* SrMnGe [P4/nmm]: SevenNet-0 (machine-learned potential) atomic volume 26.9 Å^3/atom [experiment: volume 24.26 Å³/atom (diffraction)]
* Zr3TiC2Ge2 [P3m1]: HISS+SOC atomic volume 15.4 Å^3/atom
* Al4SnC2Se [P-6m2]: DFT-LDA atomic volume 13.8 Å^3/atom
* Ag2In2STe3 [C2], P = 3 GPa: MACE-MPA-0 (machine-learned potential) atomic volume 30.4 Å^3/atom
* Fe6GaGe [P4/mmm], +3% biaxial strain in the (001) plane: SevenNet-0 (machine-learned potential) atomic volume 12.3 Å^3/atom
* NbNi2Al8 [Immm], (100) in-plane biaxial strain of +4.5%: DFT (r2SCAN) atomic volume 15.5 Å^3/atom
* LiBGeO4 [I-4], (110) in-plane biaxial strain of +1%: PET-MAD-S 1.6 (machine-learned potential) atomic volume 10.1 Å^3/atom [experiment: unstrained LiBGeO4 (I-4): volume 9.99 Å³/atom (diffraction)]
* MoO3 [Cmcm], (100) in-plane biaxial strain of +1.6%: r²SCAN+rVV10 atomic volume 12.6 Å^3/atom [experiment: unstrained MoO3 (Pnma): volume 12.68 Å³/atom (293 K, diffraction)]
* BaTiS4 [C2/c], (100) in-plane biaxial strain of +1%: DFT (r2SCAN) atomic volume 28.3 Å^3/atom
* Ru4Ni2Pd3 [Immm]: MACE-MPA-0 (machine-learned potential) atomic volume 13.8 Å^3/atom
* TiVWCo9 [R3m]: PET-OMat-S (machine-learned potential) atomic volume 11.3 Å^3/atom
* TaMo3Ru10Co2 [I4/mmm], at 5 GPa: DFT (PBEsol) atomic volume 13.3 Å^3/atom
* Si2CO6 [C2], +1.5% biaxial strain in the (001) plane: PET-OMat-S (machine-learned potential) atomic volume 10.9 Å^3/atom
* C18H16Se2 [P2_1/c]: rVV10 atomic volume 10.2 Å^3/atom
* Ge2Si11C [Imm2]: PET-OMat-S (machine-learned potential) atomic volume 19.1 Å^3/atom
* TiTaGe [I4/mmm]: DFT (PBEsol) atomic volume 16.7 Å^3/atom
* LaPd [P6_3/mmc]: DFT (PBEsol) atomic volume 25.8 Å^3/atom
* Zr2TiCo3Cu6 [Fmmm], (001) in-plane biaxial strain of +0.8%: EAM (force field) (remark: doubtful: it relaxed to a cell whose proportions differ from the given one's by over 8%) atomic volume 13.4 Å^3/atom
* B2 NiMn [Pm-3m]: MACE-MPA-0 (machine-learned potential) atomic volume 12.6 Å^3/atom [experiment: volume 13.23 Å³/atom (diffraction)]
* Be3HgZn3S7 [R3m]: PET-OMat-S (machine-learned potential) atomic volume 18.5 Å^3/atom
* Y4GeBiSe2 [Imma], (001) in-plane biaxial strain of -2%: PET-MAD-S 1.6 (machine-learned potential) atomic volume 25.6 Å^3/atom
* CaPt6B2 [P6/mmm], P = 1.5 GPa: DFT (PBEsol) atomic volume 16.0 Å^3/atom
* C8H6I4 [P-1]: r²SCAN+D4 atomic volume 17.0 Å^3/atom
* Fe4CoNi3B4 [Amm2]: DFT (PBEsol) atomic volume 8.6 Å^3/atom
* BaSrMgH6 [P3m1]: DFT (r2SCAN) atomic volume 13.1 Å^3/atom
* SrPdAs [P-6m2]: hybrid DFT (HSE06) atomic volume 23.7 Å^3/atom
* YCr2AlO6 [R3], R3-ordered, unlike-pair fraction 100%: DFT (r2SCAN) atomic volume 10.4 Å^3/atom
* Ti5Ru3 [P4/mmm], +0.8% biaxial strain in the (100) plane: PET-OMat-S (machine-learned potential) atomic volume 15.3 Å^3/atom
* Cs2TlI3 [Immm]: DFT-LDA atomic volume 47.2 Å^3/atom
* K2SrCd2Te4 [C2/m], (010) in-plane biaxial strain of -1.6%: PET-OMat-S (machine-learned potential) atomic volume 36.8 Å^3/atom
* WTi2S6 [P-31m]: DFT (r2SCAN) atomic volume 18.7 Å^3/atom
* Zr2CoAu3 [P4mm]: DFT (r2SCAN) atomic volume 17.8 Å^3/atom